First-principles data

We ran PET-OMat-S (machine-learned potential) on Al4Te3 (R-3m) and found that its lowest optical phonon at the zone centre (negative if imaginary) is 61.23 cm⁻¹.
We ran GGA-PBE on NbAlO4 (P-4m2) (8 GPa) and found that its calculated smallest direct gap is 2.285 eV.
We ran GGA-PBEsol on cubic PbHfO3 (Pm-3m) (at 12 GPa) and found that its calculated band gap is 2.4 eV. Experimentally, PbHfO3 (perovskite, Pbam) at ambient pressure has a band gap of 3.4 eV (optical measurement).
We ran GFN1-xTB (tight binding) on 2H-AlP (remark: without LO-TO splitting) and found that its top optical phonon is 372 cm⁻¹.
We ran MACE-MPA-0 (machine-learned potential) on Pd5Co4Fe3 (Pmmm) and found that its energy of formation is 0.0 eV per atom.
When Co3S4 (Fd-3m) (uniaxial [001] strain of -0.8%) is calculated with GGA-PBE, the volume is 14 Å³ per atom. Experimentally, unstrained Co3S4 (Fd-3m) has a volume of 14.84 Å³/atom (diffraction).
When wurtzite GaAs (P63mc) (-0.75% isotropic strain within the (0001) plane) is calculated with Tersoff (force field), the energy relative to the unstrained cell is 1.112 meV/atom and the mean in-plane stress, positive in tension is -1.059 GPa.
We ran PET-OMat-S (machine-learned potential) on cubic perovskite HgCsCl3 and found that its bulk modulus is 27 GPa.